First-principles data

PBEsol gives cubic vacancy-ordered double perovskite SnRb2I6 a formation energy of -1.09 eV per atom.
MS2 predicts that BaPb3 (space group R-3m) (remark: doubtful: it includes the strain energy of another functional's geometry) has a formation energy of -0.44 eV per atom. Measurements on BaPb3 (R-3m) find a formation enthalpy of -176 kJ/mol, or -0.456 eV/atom.
PET-MAD-S 1.6 (machine-learned potential) predicts that Cu3Si (space group I4/mmm, tetragonal) has a formation energy of -0.04 eV per atom. As measured, Cu3Si (phase not stated) has a formation enthalpy of -13.6 kJ/mol, or -0.0352 eV/atom.
r2SCAN gives ZnHg3Cd2Se3Te3 (space group Cm, monoclinic) a formation energy of -0.42 eV per atom.
PBE predicts that a sheet of Pd2TiTe4Se2 (space group P3m1, trigonal) (number of layers: 1) (remark: doubtful: it includes the strain energy of another functional's geometry) has a formation energy of -0.37 eV per atom.
PBE gives BeGePAs (space group R3m, rhombohedral) a formation energy of -0.15 eV per atom.
SCAN predicts that inverse perovskite PbBa3O (remark: doubtful: it includes the strain energy of another functional's geometry) has a formation energy of -1.59 eV per atom.
PBEsol predicts that Zn5CdS4TeSe (space group Cm, monoclinic) has a formation energy of -0.67 eV per atom.
LDA predicts that TiWS4 (space group Imma, orthorhombic) (remark: doubtful: it includes the strain energy of another functional's geometry) has a formation energy of -1.04 eV per atom.
PBEsol gives Hf4CN3 (space group I4/mmm, tetragonal) a formation energy of -1.79 eV per atom.
MACE-MPA-0 (machine-learned potential) gives L12 Au3Ag (space group Pm-3m, cubic) a formation energy of -0.04 eV per atom.
SevenNet-l3i5 (machine-learned potential) predicts that Sc2AlN3 (space group Cmc21) has a formation energy of -1.62 eV per atom.
PET-OMat-S (machine-learned potential) predicts that CuPt-ordered Ga2PAs has a formation energy of -0.37 eV per atom.
PET-MAD-S 1.6 (machine-learned potential) predicts that Pb2PF (space group R-3m, rhombohedral) has a formation energy of -0.94 eV per atom.
PBE predicts that Be3HgS2Se2 (space group R3m) (remark: doubtful: it includes the strain energy of another functional's geometry) has a formation energy of -0.58 eV per atom.
PET-OMAD-S (machine-learned potential) gives As2Sb2Se3Te3 (space group Cm, monoclinic) (remark: doubtful: it includes the strain energy of another functional's geometry) a formation energy of -0.07 eV per atom.
AM05 predicts that WO2 (space group P2_1/c, monoclinic) (remark: doubtful: it includes the strain energy of another functional's geometry) has a formation energy of -1.65 eV per atom. Measurements on it find a formation enthalpy of -590 kJ/mol (monoclinic).
PBEsol gives HfZrTi2Si8 (space group Cm) a formation energy of -0.68 eV per atom.
MACE-MPA-0 (machine-learned potential) gives Nb5TaN6 (space group P-62m, hexagonal) a formation energy of -1.09 eV per atom.
PBEsol predicts that Au2Ni3Fe3 (space group P2/m, monoclinic) (remark: doubtful: it includes the strain energy of another functional's geometry) has a formation energy of 0.17 eV per atom.
PBE+D3(BJ) gives Ge2SiCN4O2 (space group P1, triclinic) a formation energy of -0.63 eV per atom.
r2SCAN gives AgCaAs (space group P-62m, hexagonal) a formation energy of -0.91 eV per atom.
LDA gives K3SO2 (space group P3, trigonal) a formation energy of -1.39 eV per atom.
PBEsol predicts that PtPd2Cs2Se4 (space group Fmmm, orthorhombic) has a formation energy of -0.73 eV per atom.
LDA gives Sr2HfZrS4O2 (space group C2/m) a formation energy of -2.52 eV per atom.
SevenNet-l3i5 (machine-learned potential) gives SnPbSTe (space group R3m, rhombohedral) a formation energy of -0.40 eV per atom.
PBE predicts that PbSnC2Si12 (space group R3m, rhombohedral) has a formation energy of 0.34 eV per atom.
SevenNet-0+D3(BJ) (machine-learned potential) predicts that Sc3In2AlN6 (space group C2/m) has a formation energy of -1.20 eV per atom.
PBEsol predicts that wurtzite CdTe (space group P6_3mc, hexagonal) has a formation energy of -0.38 eV per atom. Measurements on CdTe (F-43m) find a formation enthalpy of -101 kJ/mol (at 298 K, by metal solution calorimetry).
PBE predicts that MoP (space group P-6m2) has a formation energy of -0.69 eV per atom.
PBE predicts that Ti2TaC3 (space group Immm, orthorhombic) has a formation energy of -0.87 eV per atom.
LDA gives a sheet of As2Se3 (space group P2_1/c, monoclinic) (number of layers: 1) (remark: doubtful: it includes the strain energy of another functional's geometry) a formation energy of 0.03 eV per atom.